HSE06 gives a 2D slab of Sn4Se3S5 [Cm] (2-layer slab) a calculated band gap of 1.64 eV. In the lab, bulk SnS1.25Se0.75 (alloy, P-3m1) shows an optical gap of 1.71 eV (300 K, piezoreflectance).

PBE predicts that the (010) surface of HfMoSi [Pnma] (6.9 Å film) has a work function of 3.54 eV.

AM05 predicts that a neutral Al vacancy (next to 3 As and 1 P) in Al2PAs [P3m1] (36-atom cell) has a net spin moment of the cell of 1.072 μB and a largest spin moment on one atom of 0.184 μB.

PBEsol gives FeNiPt2 [P4/mmm] a density of states within about 0.4 eV of the Fermi level of 0.924 states/eV per atom, a spin polarisation near the Fermi level of -52.44 % and a largest spin moment on one atom of 3.177 μB.

MACE-MPA-0 (machine-learned potential) gives Ga4Al3InO12 (gallium aluminum indium oxide) [R3] a transverse speed of sound in a polycrystal of 4.083 km/s and an elastic Debye temperature of 632.8 K.

PBE gives a (010) slab of Zr2HfCN2 [Immm] (9.2 Å thick film) a mean distance to the nearest neighbour of 2.205 Å, a distance between the film's outermost nuclei of 7.010 Å and a shortest distance between two atoms of 2.119 Å.

r2SCAN gives the neutral W vacancy (next to 6 Ge and 4 Si) in W4Ge3Si5 [Amm2] (24-atom supercell) a density of states within about 0.4 eV of the Fermi level of 0.203 states/eV per atom.

HSE06@PBE gives a 2D slab of SnSSe [P-3m1] (1L nanosheet) a calculated band gap of 1.59 eV. Experiment gives SnSSe (alloy, P-3m1) a band gap of 1.59 eV (nanostructure, diffuse reflectance).

PBEsol predicts that the neutral Ge vacancy (site 2 of 9) in SnGe9 (tin germanide) [Cm] (30-atom supercell) (remark: doubtful: it relaxed to a cell whose proportions differ from the given one's by over 8%) has a density of states within about 0.4 eV of the Fermi level of 0.247 states/eV per atom.

PBE gives Ga3AlAs2Bi2 [Pm] a density of states within about 0.4 eV of the Fermi level of 0.117 states/eV per atom.

PW91 predicts that NaLiZn3Te4 (sodium lithium zinc telluride) [P-43m] has a hole mass (harmonic mean over directions) of 0.256 m_e.

r2SCAN gives a (100) slab of rutile TiO2 [P42/mnm] (4.6 Å thick film) an electron affinity of 4.69 eV. In the lab, TiO2 (rutile, P42/mnm) shows an electron affinity of 3.9 eV (approximate).